SrCu2N2 [P2/m], -0.75% biaxial strain parallel to (010) by DFT-PBEsol -> cell length a 4.026 Å, b lattice parameter 3.322 Å, c 5.350 Å, ρ 5.958 g/cm³, average nearest-neighbor distance ⟨dNN⟩ 2.026 Å, minimum distance from N to its nearest neighbors 1.832 Å
Sc2InN3 [P-3m1], under an applied pressure of 4.5 GPa by DFT-PBE -> cell length a 3.231 Å, c 7.807 Å, ρ 5.807 g/cm³, average nearest-neighbor distance ⟨dNN⟩ 2.256 Å, minimum distance from N to its nearest neighbors 2.238 Å, maximum first-shell bond length around nitrogen 2.318 Å
Ni3Pd3Al2 [R3m], at 20 GPa by DFT-PBEsol -> cell length a 4.040 Å, c 19.90 Å, ρ 9.727 g/cm³, average nearest-neighbor distance ⟨dNN⟩ 2.413 Å, ⟨dNN⟩ (Pd site, 14-fold coordination) 2.653 Å
Hf3ZrO8 [Pmm2], uniaxially strained by +1% along [001] by DFT (LDA) -> cell length a 3.532 Å, b lattice parameter 7.063 Å, c 5.136 Å, ρ 9.780 g/cm³, average nearest-neighbor distance ⟨dNN⟩ 2.051 Å, minimum distance from Zr to its nearest neighbors 2.064 Å
ZnSiN2 [R3m] by DFT-PBEsol -> cell length a 3.061 Å, c 15.47 Å, ρ 4.818 g/cm³, average nearest-neighbor distance ⟨dNN⟩ 1.781 Å
TaMo [R-3m] by DFT (r2SCAN) -> cell length a 9.164 Å, c 5.516 Å, ρ 13.75 g/cm³, average nearest-neighbor distance ⟨dNN⟩ 2.758 Å, minimum distance from Ta to its nearest neighbors 2.758 Å, maximum first-shell bond length around tantalum 2.801 Å
LaScAl2O6 [Imm2], under an applied pressure of 4.5 GPa by DFT-PBEsol -> cell length a 5.252 Å, b lattice parameter 7.337 Å, c 5.186 Å, ρ 5.548 g/cm³, average nearest-neighbor distance ⟨dNN⟩ 1.944 Å, minimum distance from O to its nearest neighbors 1.859 Å
GaBN2 [Aem2] by r2SCAN+rVV10 -> cell length a 5.811 Å, b lattice parameter 6.117 Å, c 4.792 Å, ρ 4.232 g/cm³, average nearest-neighbor distance ⟨dNN⟩ 1.552 Å
Sr2PbO4 [Pbam] by DFT (r2SCAN) -> cell length a 6.183 Å, b lattice parameter 10.14 Å, c 3.522 Å, ρ 6.715 g/cm³, average nearest-neighbor distance ⟨dNN⟩ 2.289 Å; vs measured: a = 6.155, b = 10.06, c = 3.498 Å (diffraction, on the paper's own axes)
Y2Mn11Co6C3 [R-3m] by DFT-PBE -> cell length a 8.554 Å, c 12.36 Å
Ta2NbN3 [Cm], -2% biaxial strain parallel to (001) by DFT-PBEsol -> cell length a 7.504 Å, b lattice parameter 2.870 Å, c 5.890 Å, ρ 13.28 g/cm³, average nearest-neighbor distance ⟨dNN⟩ 2.172 Å, minimum distance from Ta to its nearest neighbors 2.168 Å
CsCdBr3 [P63/mmc], uniaxially strained by -1% along [11-20] by DFT-PBE -> cell length a 7.898 Å, c 6.919 Å, ρ 4.339 g/cm³, average nearest-neighbor distance ⟨dNN⟩ 3.034 Å, minimum distance from Cd to its nearest neighbors 2.813 Å, maximum first-shell bond length around cadmium 2.820 Å; vs measured: unstrained CsCdBr3 (P63/mmc): a = 7.681, c = 6.726 Å; unstrained CsCdBr3 (hexagonal, P63/mmc): density = 4.77 g/cm³